Computed values

Q: What does HSE06@PBE give for Ga3Al3As2Sb4 in Cm (-2.4% biaxial strain in the (100) plane)?
A: The calculated Eg (direct) is 0.755 eV.

Task: estimate the HSE06@PBE result for Ga2TeSe in P-3m1, No. 164 (-2% (0001) biaxial strain).
Answer: calculated Eg (direct) 1.447 eV
In experiments on GaTe0.5Se0.5 (alloy, monoclinic, C2/m), the band gap is 1.8 eV (nanostructure, photoluminescence).

Task: estimate the HSE06 hybrid DFT result for Ge2BiSc3Te8 in Pm, No. 6.
Answer: calculated Eg (direct) 0.723 eV

Task: estimate the HSE06@PBE result for AlBNP in P3m1, No. 156 (-2% (0001) biaxial strain).
Answer: calculated Eg (direct) 2.153 eV

Q: What does rSCAN give for Li7NbAs4 in C2/c, No. 15?
A: The calculated Eg (direct) is 1.742 eV.

Task: estimate the DFT (PBE) result for wurtzite AlAs in P63mc (-1.2% uniaxial strain along [11-20]).
Answer: calculated Eg (direct) 1.779 eV
In the lab, unstrained AlAs (F-43m) shows a smallest direct gap of 3.1 eV (0 K, at zone centre).

Task: estimate the HSE06 hybrid DFT result for cubic barium titanium oxide (pressurized to 4 GPa).
Answer: calculated Eg (direct) 3.362 eV
When BaTiO3 (Pm-3m) at ambient pressure is measured, the band gap is 3.41 eV (thermal gap from high-temperature equilibrium conductivity (above 600 C), conductivity minimum vs PO2).

Task: estimate the HSE06@PBE result for NaNbO3 in R3c (+1.5% uniaxial strain along [0001]).
Answer: calculated Eg (direct) 4.774 eV
When unstrained NaNbO3 (Pbcm) is measured, the smallest direct gap is 4.45 eV (295 K, spectroscopic ellipsometry).

Q: What does HSE03 give for CaTaSbO6 in F-43m?
A: The calculated Eg (direct) is 4.637 eV.

Q: What does r2SCAN meta-GGA give for BeHg2Mg2Te5 in R3m, No. 160?
A: The calculated Eg (direct) is 0.564 eV.

Q: What does DFT-LDA give for lithium metaplumbate in Cmc21, No. 36 (fixed Li2GeO3 cell)?
A: The calculated Eg (direct) is 0.938 eV.

Task: estimate the optB88-vdW result for Li4TiS4 in I-42m.
Answer: calculated Eg (direct) 2.815 eV